First-principles data

indium aluminum phosphide InAl2P3 [P3m1] by PW91 → volume 23 Å³ per atom
Hf2CP [P-3m1] by DFT-r2SCAN → volume 15 Å³ per atom
cadmium mercury sulfide CdHg2S3 [I-4m2] by DFT-PBEsol → volume 25 Å³ per atom
rock-salt ScS [Fm-3m] by PBE+SOC → volume 18 Å³ per atom [measured: volume = 17.23 Å³/atom (diffraction)]
alpha-ClCs [Pm-3m] by DFT-r2SCAN → volume 35 Å³ per atom [measured: volume = 35.04 Å³/atom (diffraction)]
ordered Ge0.5Si0.5O2 [I-4] by DFT-PBEsol → volume 15 Å³ per atom
zinc-blende ZnSe [F-43m], at 2 GPa by AM05 → volume 22 Å³ per atom [measured: ZnSe (F-43m) at ambient pressure: volume = 22.76 Å³/atom (diffraction)]
rock-salt MgO, under 6 GPa by PET-OMat-S+D3(BJ) (machine-learned potential) → volume 9 Å³ per atom [measured: MgO (Fm-3m) at ambient pressure: volume = 9.35 Å³/atom (300 K, diffraction)]
β-N3Na, under 6 GPa by PET-OMat-S (machine-learned potential) → volume 13 Å³ per atom
hexagonal La2O2S by PET-OMAD-S+D3(BJ) (machine-learned potential) → volume 19 Å³ per atom [measured: volume = 19.70 Å³/atom (diffraction)]
antifluorite Na2O by DFT-PBEsol → volume 14 Å³ per atom [measured: volume = 14.25 Å³/atom (diffraction)]
cubic CdTe [F-43m], (001) in-plane biaxial strain of +3% by DFT-r2SCAN → volume 36 Å³ per atom [measured: unstrained CdTe (F-43m): volume = 34.01 Å³/atom (diffraction)]